Calculated properties

Formula; Symmetry; Case; Method; Result; lab value
YCBr; No. 12; -; r2SCAN+rVV10; exfoliation energy normalised by in-plane area 14.1 meV/Å²; -
VCaNaO₄; No. 63; -; HSE06 hybrid DFT; calculated E_g^dir 5.34 eV; -
La3Ni4; Immm; -; r2SCAN meta-GGA; average volume per atom 21.2 A^3/atom; -
Zn-doped AlSb (10^18.5 cm⁻³) grown at 400 °C with an anion share of 0.67; -; -; VASP (PBEsol with hybrid band edges); "log₁₀ of the hole density in cm⁻³ 18.45; acceptor ionization energy 0.0335 eV; solute supersaturation Δμ -0.0623 eV"; -
NiScSi₃; No. 65; -; r2SCAN meta-GGA; calculated energy gap 0.00 eV; -
sodium tetrachloromercurate; No. 55; S substituting for Cl; the study of a defect (r2SCAN+rVV10, against HSE06's band edges); defect formation energy for a midgap Fermi level, minimized over the allowed atomic chemical potentials 1.47 eV; -
Rh₃ThB; No. 221; -; r2SCAN meta-GGA; magnetic moment per atom 0.00 μ_B/atom; -
VAg₂LiO₄; No. 31; -; r2SCAN meta-GGA; magnetic moment per atom 0.00 μ_B/atom; -
Zn₂Rh₃Ge (101̄2); No. 164; -; learned potential, on a structure that it relaxed and DFT didn't; "E_ads(H) (MLIP relaxation and energy) -0.48 eV; energy of adsorption of CH₃ from a machine-learning force field (MLFF) at the MLFF-relaxed geometry 0.79 eV; ΔE_ads(H) − ΔE_ads(CH₃) (MLIP energies, MLIP-relaxed geometry) -1.27 eV"; -
polar HfO₂ with an O_3c vacancy next to Y (Δμ(O) = −2 eV); -; -; VASP (PBEsol, Makov-Payne); "thermal depth of the first trapped electron 1.61 eV; relaxation energy for the first trapped electron 1.01 eV; optical depth of the first trapped electron 2.62 eV; E_b 0.913 eV"; -
Tl3PaS4; I-43m; (100) surface; r2SCAN+rVV10; "ionization energy (IE) calculated with a semilocal XC functional 5.91 eV; electron affinity at the semilocal level 4.95 eV"; -
K₄CaC₃N₆; No. 166; -; HSE06 hybrid DFT; calculated energy gap 4.39 eV; -
Ir₃Ta₂B₅; No. 44; -; r2SCAN meta-GGA; "crystal density 15.04 g/cm3; signed distance to the hull of all other phases (positive above) 55 meV/atom; cohesive energy of the solid 7.36 eV/atom; DOS(E_F) 0.25 per eV per atom"; -
orthorhombic perovskite HgKF₃; -; -; r2SCAN meta-GGA; average volume per atom 17.2 A^3/atom; HgKF3 (Cmmm): volume 17.15 Å³/atom (diffraction)
Zr2BI2; R-3m; -; rev-vdW-DF2; magnetic moment per atom 0.00 μ_B/atom; -
InSe: monolayer InSe with 1 Au and 2 O added, and 1 Se removed, structure 9f2a89; -; -; our DFT code (PBEsol); energy relative to the starting structure -3.11 eV; -
B-type CoSi₂/Si (1/3 B in plane 0, doping 2 × 10²⁰ cm⁻³); -; -; our DFT code (PBE); "work of separation 2.88 J m⁻²; depth of the electron chemical potential in the slab's own bands 0.00 eV; log₁₀(n-type contact resistivity ρ_c) -8.55 Ω cm²; base-10 logarithm of the contact resistivity to p-type material -8.91 Ω cm²"; -
junction in Si obtained by diffusing P from a 30 nm surface layer at 1×10²¹ cm⁻³ into a substrate with 1×10¹⁸ cm⁻³ B for 0.012 s at 1250 °C with 0.4 times as many interstitials; -; -; r2SCAN solubility by mass action in a pair-diffusion simulation; activated dopant concentration at the surface 30.8 10¹⁹ cm⁻³; -
MgNaGeSe₃; No. 162; -; r2SCAN+rVV10; "crystal density 4.14 g/cm3; signed distance to the hull of all other phases (positive above) -22 meV/atom; cohesive energy of the solid 3.54 eV/atom"; -
Pd₂Ni₃Sb₆; No. 156; -; r2SCAN meta-GGA; "crystal density 8.56 g/cm3; cohesive energy of the solid 3.67 eV/atom; DOS(E_F) 0.402 per eV per atom"; -
Be-doped GaAs (10^18.5 cm⁻³) grown at 850 °C with an anion share of 0.5; -; -; HSE (33% exact exchange) defect and phase energies with PBEsol corrections in mass action; "log₁₀ of the solubility C_sol in cm⁻³ 20.06; solute supersaturation Δμ -0.712 eV"; -
ZrSnGe; P4/nmm; -; r2SCAN+rVV10; magnetic moment per atom 0.00 μ_B/atom; -
Hf₂Br₆Cl; No. 12; -; vdW-DF-cx; "crystal density 5.31 g/cm3; signed distance to the hull of all other phases (positive above) 27 meV/atom"; -
AuSrN; No. 12; -; r2SCAN+rVV10; average volume per atom 21.4 A^3/atom; -